DFT results

La5Pd2Au (I4/mcm), neutral Pd vacancy (VPd), 32-atom cell, from the pure elements; r2SCAN; formation enthalpy 2.22 eV
Pt5PdCo2Ni4 (Imm2); r2SCAN (remark: doubtful: the run may have ended in a false, metastable or unconverged electronic or spin state); volume per atom 13.2 Å³ per atom
titanite-type CaGe2O5 (C2/c), Na-on-Ca substitution (NaCa), 1 in 4; PBEsol; net spin magnetic moment per cell 1 Bohr magnetons; maximum local spin moment 0.228 Bohr magnetons
Mo3WSb6 (Cm); SOGGA; volume per atom 20.4 Å³ per atom
La3Pt4Ga4 (Immm); PBEsol; volume per atom 20.6 Å³ per atom
Pb5Sn2Se2Te5 (Cm), Ga-on-Sn substitution (GaSn) (next to 3 Se and 3 Te), 1 in 6; revTPSS (remark: doubtful: it includes the strain energy of another functional's geometry); substitution energy E_sub 0.77 eV
IrSn (Cmcm); r2SCAN; volume per atom 19.5 Å³ per atom; vs experiment: IrSn (P63/mmc): volume 19.05 Å³/atom (diffraction)
CaMg5Cu2 (1 0 0) (Immm), 10.2 Å film; r2SCAN; mean nearest-neighbour distance 2.715 angstrom; film thickness measured between the outermost atomic centers 8.517 angstrom; shortest interatomic distance 2.649 angstrom
4H-SiC, Rh-on-Si substitution (RhSi) (site 2 of 2), 1 in 16; r2SCAN (remark: doubtful); net spin magnetic moment per cell 0.245 Bohr magnetons; maximum local spin moment 0.097 Bohr magnetons
Ca2BiPO6 (Cmc21); r2SCAN; electron band mass 0.94 m_0
Sr2Cu4ZnSi3 (C222), Ge substituting for Si (4-fold site), 1 in 9; OFR2; N(E) within ~0.4 eV of EF 0.404 states/eV per atom
Ti3NbZn8 (P3m1), Al-on-Zn substitution (AlZn) (site 1 of 4), 1 in 24; MACE-MPA-0 (machine-learned potential); substitution energy E_sub -0.42 eV
Ta3NbMn2 (P4/mmm); SevenNet-l3i5 (machine-learned potential); VRH shear modulus G 21.57 GPa; E_Hill 62.55 GPa; elastic modulus C11 263.3 GPa; elastic modulus C12 170.6 GPa; elastic modulus C13 189.4 GPa; elastic modulus C33 256.1 GPa
Pd3PtNi4Ge2Ti2 (I4mm); r2SCAN (remark: doubtful: the average over energy may be far from the value at the Fermi level itself, and can even change the other way); N(E) within ~0.4 eV of EF 0.499 states/eV per atom
Ti6Pb2O (10-10) (P-3m1), 10.3 Å film; r2SCAN; N(E) within ~0.2 eV of EF 1.035 states/eV per atom
W (Pm-3n), substitutional Fe (FeW) (12-fold site), 1 in 32; r2SCAN+rVV10; N(E) within ~0.4 eV of EF 0.403 states/eV per atom; degree of spin polarisation around EF 6.47 %; net spin magnetic moment per cell 2.14 Bohr magnetons; maximum local spin moment 2.487 Bohr magnetons